With DFT (r2SCAN), we obtain for triclinic Sr3ZrSn12O16 (P1, no. 1) a bulk modulus K of 30 GPa.
Calculations on CrSb2 (C2/c) with DFT (r2SCAN) yield a bulk modulus K of 49 GPa. Experiment gives CrSb2 (I4/mcm) a bulk modulus of 77 GPa (synchrotron powder XRD in a diamond anvil cell).
Calculations on rhombohedral KErTe2 (R-3m, no. 166) with DFT (r2SCAN) yield a bulk modulus K of 31 GPa.
Calculations on Mn3Al10 (P63/mmc) with DFT (r2SCAN) yield a bulk modulus K of 102 GPa.
With DFT (r2SCAN), we obtain for monoclinic ZnTeO4 (P2/c, no. 13) a bulk modulus K of 148 GPa.
With r2SCAN+U, we obtain for PrFe3(BO3)4 (R32) a bulk modulus K of 177 GPa.
Calculations on tetragonal RbBaAg2Te4 (I4mm, no. 107) with DFT (r2SCAN) yield a bulk modulus K of 30 GPa.
With r2SCAN+rVV10, we obtain for moganite (SiO2) (C2/c, no. 15) a bulk modulus K of 34 GPa. Experimentally, SiO2 (amorphous, fused quartz) has a bulk modulus of 36.5 GPa.
With DFT (r2SCAN), we obtain for SrMg2N2 (P-3m1) a bulk modulus K of 102 GPa.
Calculations on Y2SiO4(CO3) (P-1) with DFT (r2SCAN) yield a bulk modulus K of 138 GPa.
Calculations on Cs2TiS3 (Cmcm) with r2SCAN+rVV10 yield a bulk modulus K of 29 GPa.
With r2SCAN+rVV10, we obtain for monoclinic Cu2HgSnSe2S2 (C2, no. 5) a bulk modulus K of 69 GPa.
With DFT (r2SCAN), we obtain for orthorhombic ScHfGaGe3 (Amm2, no. 38) a bulk modulus K of 101 GPa.
With DFT (PBEsol), we obtain for triclinic HoY3Fe4Ge8O28 (P1, no. 1) a bulk modulus K of 103 GPa.
With DFT (r2SCAN), we obtain for trigonal TiV8W3 (P3m1, no. 156) a bulk modulus K of 225 GPa.
With DFT (r2SCAN), we obtain for NdBN (Cmcm) a bulk modulus K of 155 GPa.
With r2SCAN+rVV10, we obtain for MoSb3C8N8H20F24 (P1) a bulk modulus K of 19 GPa.
With r2SCAN+U, we obtain for monoclinic Ca7Ni12TiO32 (Cm, no. 8) a bulk modulus K of 144 GPa.
With DFT (r2SCAN), we obtain for HfTaFe4 (P-3m1) a bulk modulus K of 169 GPa.
Calculations on β-MgPd3 (Pm-3m, no. 221) with DFT (r2SCAN) yield a bulk modulus K of 144 GPa.
Calculations on hexagonal SrYIn (P6_3/mmc, no. 194) with DFT (r2SCAN) yield a bulk modulus K of 38 GPa.
With DFT (r2SCAN), we obtain for tetragonal Ti4MoC4 (I4/m, no. 87) a bulk modulus K of 230 GPa.
Calculations on ThCr2Si2-type PrCo2P2 with DFT (r2SCAN) yield a bulk modulus K of 112 GPa.
With DFT (r2SCAN), we obtain for cubic Mn3Co4Al (Im-3m, no. 229) a bulk modulus K of 202 GPa.